First-principles data

## gallium(II) sulfide (space group #166), ε_biax = +1% in the (10-10) plane
HSE06+D3 results
computed smallest direct gap: 2.682 eV
hole mass (harmonic mean over directions): 0.557 m_e
energy relative to the unstrained cell: 1.050 meV/atom
mean in-plane stress, positive in tension: 0.962 GPa
lab value: GaS (3-layer polytype, R-3m): band gap 2.55 eV (film, room-temperature photoluminescence)

## Cs2SnCl3Br (space group I4mm)
HSE06 hybrid DFT results
computed smallest direct gap: 2.185 eV

## AsPO4 (space group I41/a), at 6 GPa
HSE06 hybrid DFT results
computed smallest direct gap: 4.598 eV

## Lu2AlNbO7 (space group #8), ε_biax = +0.8% in the (001) plane
HSE06@PBE results
computed smallest direct gap: 6.301 eV

## Ag3InAl2Se6 (space group #82), P = 6 GPa
HSE06 hybrid DFT results
computed smallest direct gap: 2.026 eV

## rhombohedral bismuth(III) selenide, +1% strain along [11-20], no Poisson relaxation
HSE06+D3 results
computed smallest direct gap: 0.920 eV
energy relative to the unstrained cell: 0.728 meV/atom
uniaxial stress, positive in tension: 0.801 GPa
lab value: unstrained Bi2Se3 (tetradymite, R-3m): band gap 0.27 eV (298 K)

## Rb4K8SbAsBi2 (space group Imm2), at 2 GPa
PBE0 results
computed smallest direct gap: 1.256 eV

## Pb2CdSnSe4 (space group #156)
PBE0 results
computed smallest direct gap: 2.378 eV

## magnesium telluride (space group #166)
DFT-LDA results
computed smallest direct gap: 1.861 eV
lab value: MgTe (zincblende, F-43m): band gap 3.4 eV (direct, low temperature)

## elpasolite Cs2NaYbF6
HSE06 hybrid DFT results
remark: 4f levels left out
computed smallest direct gap: 9.171 eV

## lanthanum scandate (space group #74)
HSE06 hybrid DFT results
computed smallest direct gap: 5.593 eV
lab value: LaScO3 (Pnma): band gap 6.0 eV (onset of optical conductivity)

## C6H5I2N (space group #19), ε_biax = +2% in the (010) plane
HSEsol+SOC results
computed smallest direct gap: 3.749 eV

## Ca3CdNb2O9 (space group #164)
AM05 results
computed smallest direct gap: 2.780 eV

## SrHfPb2O6 (space group #99)
r²SCANh results
computed smallest direct gap: 2.776 eV

## cubic antiperovskite Ca3SnO, (110) in-plane biaxial strain of +1.5%, no out-of-plane cell relaxation
PBE0 results
computed smallest direct gap: 1.098 eV

## HfTi3O8 (space group #71), uniaxially strained by +0.8% along [100]
r²SCAN+D3(BJ)-ATM results
computed smallest direct gap: 2.524 eV